Q: What does WC give for the (010) surface of beta-TaNO (space group P21/c) (5.1 Å film)?
A: The E_vac − E_VBM is 3.3 eV.

Q: What does TPSS give for In5GaSb3As3 (space group Cm)?
A: The ΔHf is -0.1 eV per atom.

Task: estimate the HSE06@PBE result for the (010) m-HfO2 surface (10.3 Å film).
Answer: E_vac − E_CBM 1.5 eV
As measured, HfO2 (phase not stated) has an electron affinity of 2.7 eV.

Q: What does DFT-PBEsol give for the (110) HfTaNbC3 surface (space group I4mm) (6.7 Å film)?
A: The density of states N(E) averaged over approximately EF ± 0.2 eV is 0.225 states/eV per atom.

Task: estimate the DFT-PBEsol result for Ca3Ga8 (space group Immm).
Answer: density of states N(E) averaged over approximately EF ± 0.4 eV 0.351 states/eV per atom

Q: What does rev-vdW-DF2 give for zinc on the aluminum site (site 2 of 5) in WCrAl10 (space group P312) (1 in 30) (remark: doubtful: it includes the strain energy of another functional's geometry)?
A: The substitution energy E_sub is 0.6 eV.

Q: What does vdW-DF-C09 give for the (100) Ni2MnGa surface (space group I4/mmm) (7.5 Å film)?
A: The vacuum work function is 4.3 eV.

Task: estimate the PBE0 result for nickel on the lithium site in NaCl-type LiH (12.5% Ni) (remark: doubtful).
Answer: net spin magnetic moment per cell 0.407 Bohr magnetons and maximum site-projected spin moment 0.371 Bohr magnetons

Q: What does DFT (LDA) give for a slab cut parallel to the (100) plane of CaPd2As2 (about 9 Å thick (on the ordered crystal's own axes))?
A: The vacuum work function is 4.4 eV.

Q: What does HSE06@PBE give for an isolated sheet of α-GeS (1 layer)?
A: The E_vac − E_VBM is 5.3 eV.
Experiment gives GeS (orthorhombic (GeS-type, Pnma)) an ionisation energy of 5.7 eV (photoemission).

Task: estimate the DFT (LDA) result for the (110) ordered Mg0.5Zn0.5O surface (space group P4/mmm) (17.0 Å film) (remark: doubtful: it includes the strain energy of another functional's geometry).
Answer: E_surf 1.1 J/m2

Task: estimate the HSE06@PBE result for the (11-20) surface of Ga2AlP3 (space group P3m1) (5.7 Å film).
Answer: E_vac − E_CBM 4.9 eV

Q: What does PET-OMAD-S (machine-learned potential) give for gallium on the gold site (13-fold site) in γ-brass Au5Cd8 (1 in 10)?
A: The substitution energy E_sub is 0.5 eV.

Q: What does RPBE give for hafnium on the tungsten site in TaWN2 (space group Pmm2) (under +1% of biaxial strain in the (010) plane ({11-20} on the underlying hexagonal axes), 12.5% Hf)?
A: The density of states N(E) averaged over approximately EF ± 0.4 eV is 0.349 states/eV per atom.

Task: estimate the PET-OMat-S+D3(BJ) (machine-learned potential) result for ordered Sn0.5Ge0.25Si0.25 (space group R3m).
Answer: c44 28.57 GPa, isotropic Poisson ratio (VRH) 0.240, Vickers hardness (empirical model) 4.842 GPa, longitudinal wave speed cL in a polycrystal 4.328 km/s, aggregate shear-wave velocity VS 2.530 km/s and θD from elastic constants 275.0 K

Task: estimate the HSE03 result for ordered Sc0.25Al0.75N (space group Pm-3m).
Answer: calculated band gap 3.2 eV